Simulation summary

At the CHGNet 0.3.0 (machine-learned potential) level, AlBNP (space group Pmm2) (-2% (010) biaxial strain) (remark: doubtful: it relaxed to a cell whose proportions differ from the given one's by over 8%; without LO-TO splitting) shows a highest Γ-point phonon frequency of 648 cm⁻¹.
According to PBEsol, BaCaSbF (space group P4/nmm) (at the lattice parameters of BaCaAsF) (remark: without LO-TO splitting) has a highest Γ-point phonon frequency of 258 cm⁻¹.
At the r2SCAN level, WC-type tantalum nitride (-0.75% (10-10) biaxial strain) (remark: without LO-TO splitting) shows a highest Γ-point phonon frequency of 566 cm⁻¹.
When unstrained BP (zinc blende, F-43m) is measured, the highest zone-centre phonon is 794 cm⁻¹ (300 K, Raman scattering). At the AM05 level, cubic boron phosphide (sheared by +3% between the [110] and [001] axes) (remark: without LO-TO splitting) shows a highest Γ-point phonon frequency of 842 cm⁻¹.
In experiments on Si0.5Ge0.5 (diamond-type random alloy, Fd-3m), the highest zone-centre phonon is 490 cm⁻¹ (film, 300 K, Raman scattering). According to GFN1-xTB (tight binding), 2H-SiGe (at 1 GPa) (remark: without LO-TO splitting) has a highest Γ-point phonon frequency of 341 cm⁻¹.
Experiment gives ZnGeP2 (I-42d) a highest zone-centre phonon of 399 cm⁻¹ (optical phonon spectroscopy). At the r²SCAN+D3(BJ) level, chalcopyrite zinc germanium phosphide (remark: without LO-TO splitting) shows a highest Γ-point phonon frequency of 402 cm⁻¹.
At the PBEsol level, Rb2ScGaBr6 (space group R-3) (remark: without LO-TO splitting) shows a highest Γ-point phonon frequency of 225 cm⁻¹.
At the rVV10 level, GeClBr (space group C2/m) (remark: doubtful: it relaxed to a cell whose proportions differ from the given one's by over 8%; without LO-TO splitting) shows a highest Γ-point phonon frequency of 218 cm⁻¹.
According to CHGNet 0.3.0 (machine-learned potential), CaC2-type yttrium dicarbide (+2% strain applied along the [110] axis) (remark: without LO-TO splitting) has a highest Γ-point phonon frequency of 1643 cm⁻¹.
At the r2SCAN level, Ga2SnTe4 (space group C2/m) (remark: doubtful: this method may have relaxed the cell to another structure than the given one; without LO-TO splitting) shows a highest Γ-point phonon frequency of 233 cm⁻¹.
At the HISS level, ilmenite-type zinc metastannate (space group R-3) (+2.4% strain applied along the [0001] axis) (remark: without LO-TO splitting) shows a highest Γ-point phonon frequency of 673 cm⁻¹.
According to r2SCAN, CsCoS2 (space group Immm) (-3.6% strain along [001], no Poisson relaxation) (remark: without LO-TO splitting) has a highest Γ-point phonon frequency of 400 cm⁻¹.
At the PBEsol level, InGa3AlN5 (space group R3m) (+1.6% (0001) biaxial strain) (remark: without LO-TO splitting) shows a highest Γ-point phonon frequency of 751 cm⁻¹.
According to PBEsol, GaAl5P5As (space group Cm) (-2% (001) biaxial strain) (remark: without LO-TO splitting) has a highest Γ-point phonon frequency of 451 cm⁻¹.
At the PBEsol level, Ni2AuGa (space group P4/mmm) (remark: without LO-TO splitting) shows a highest Γ-point phonon frequency of 243 cm⁻¹.
According to PBEsol+D3, LiAgSO4 (space group I-4) (remark: without LO-TO splitting) has a highest Γ-point phonon frequency of 1049 cm⁻¹.